{"formula": "Mn2AlSi", "sg": "I4/mmm", "case": "spins ferromagnetic", "xc": "DFT (PBEsol)", "density of states within about 0.4 eV of the Fermi level [states/eV per atom]": 0.603, "spin polarisation near the Fermi level [%]": -39.77, "largest spin moment on one atom [μB]": 1.930}
{"formula": "CoSnF6", "sg": "I4/m", "case": "AFM, alternating (101) planes", "xc": "HSE06 hybrid DFT", "net magnetic moment [μB per atom]": 0.00}
{"formula": "CoAg2Cu2", "sg": "I4/mmm", "case": "(001) in-plane biaxial strain of -1%", "xc": "DFT-LDA", "net magnetic moment [μB per atom]": 0.28}
{"formula": "CaV2O4", "sg": "Pnma", "xc": "optB88-vdW", "calculated band gap [eV]": 0.00, "experiment": "optical gap = 0.07 eV (calcium ferrite type, polycrystal, onset of interband conductivity, optical conductivity)"}
{"formula": "CrIr", "sg": "P4/mmm", "case": "at the lattice parameters of VIr", "xc": "MACE-MPA-0 (machine-learned potential)", "bulk modulus [GPa]": 186}
{"formula": "B8 MgTe", "xc": "HSE06 hybrid DFT", "calculated smallest direct gap [eV]": 2.711, "experiment": "MgTe (F-43m): band gap = 3.6 eV"}
{"formula": "Co5B2", "sg": "Cmmm", "xc": "DFT (PBEsol)", "density of states within about 0.2 eV of the Fermi level [states/eV per atom]": 1.016, "spin polarisation near the Fermi level [%]": -46.26, "largest spin moment on one atom [μB]": 1.549, "magnetocrystalline anisotropy (positive for an easy axis) [meV/atom]": 0.091, "magnetocrystalline anisotropy per volume (positive for an easy axis) [MJ/m³]": 1.664, "orbital moment of the most magnetic element [μB]": 0.049}
{"formula": "Zr2Fe8SiGe3", "sg": "Amm2", "case": "spin-unpolarized", "xc": "DFT-LDA", "calculated band gap [eV]": 0.00}